## HfZr3Si4S4 (I4mm), substitutional Se impurity at the S site (SeS) (next to 5 Zr), sublattice concentration 1/8
PBEsol results
substitutional energy: 0.62 eV

## dhcp Al, (0001) face, thickness t = 11.6 Å
rSCAN results
γ_surf: 0.88 J m⁻²
experiment: Al (Fm-3m): mean surface energy = 1.08 J/m² (at the melting point)

## HfTiSi8C10 (Cm)
MACE-MPA-0 (machine-learned potential) results
GH: 98.99 GPa
Young's modulus (Voigt–Reuss–Hill average): 252.8 GPa
max. Γ phonon freq. (computed cell): 746.3 1/cm
alloy formation enthalpy from the Imm2 parent compounds TiSi4C5 and HfSi4C5: -3.148 meV/atom

## HfMoCN (P3m1), (11-20) face, thickness t = 7.5 Å
PBE results
work function φ: 4.02 eV

## GeSi2C2Sn (P3m1), (11-20) face, thickness t = 3.5 Å
PBE results
CBM depth below vacuum: 3.99 eV

## vacancy-ordered double perovskite Cs2SnCl6, (111) face, thickness t = 12.4 Å
HSE06@PBE results
calculated Eg (direct): 4.087 eV
experiment: bulk Cs2SnCl6 (Fm-3m): optical gap = 4.39 eV (powder, UV-vis absorption edge)

## cubic AlSb, neutral Sb vacancy (VSb), Al-rich case, periodic cell with 32 atoms
LAK results
remark: doubtful: it includes the strain energy of another functional's geometry
formation energy E_f: 3.53 eV

## MnBi2Se2Te2 (R-3m), two-dimensional structure, 2 ML
r²SCAN+rVV10 results
largest atomic spin magnetic moment: 4.321 μB